Simulation summary

Crystal	Space group	System	Functional	Theoretical band-gap energy [eV]	observed
rhombohedral InAlPAs	R3m, no. 160	+6.75% shear strain between [1-100] and [0001]	GW (G₀W₀@PBE)	1.2	-
InGa2P2As	Imm2	-1.2% uniaxial strain along [100]	GLLB-SC	1.4	-
rhombohedral CdSiSeTe2	R3m, no. 160	-	r2SCAN+rVV10	0.0	-
cubic ferrous aluminate	Fd-3m, no. 227	+2% uniaxial strain along [110]	rSCAN	0.6	-
2H-WSe2	P63/mmc	+2% uniaxial strain along [1-100], other dimensions held	HSE06@PBE	1.3	unstrained WSe2 (2H, P63/mmc): band gap = 1.2 eV
tetragonal Al2AsSb	P4/mmm, no. 123	on the lattice of Al2PSb	r²SCAN	0.0	-
BeCd2HgTe4	Pm	-	HSE06@PBE	1.3	-
orthorhombic lanthanum nickel silicide LaNiSi2	Cmcm, no. 63	-	GGA-PBEsol	0.0	-
monoclinic GeBiSbTe4	P2, no. 3	+2.4% biaxial strain in the (001) plane	HSE	0.3	unstrained GeBiSbTe4 (trigonal, R-3m): band gap = 0.2 eV
monoclinic gallium aluminum oxide Ga3AlO6	Cm, no. 8	+2% uniaxial strain along [010]	GGA-PBEsol	2.6	Al0.5Ga1.5O3 (alloy, monoclinic beta, C2/m): band gap = 5.15 eV (film, XPS energy loss onset)
tetragonal calcium zinc oxide CaZnO2	P-4m2, no. 115	-	PBE0@PBE	3.6	-
monoclinic HfGeSiN4	Cm, no. 8	+2.4% biaxial strain in the (001) plane, other dimensions held	r²SCAN	1.6	-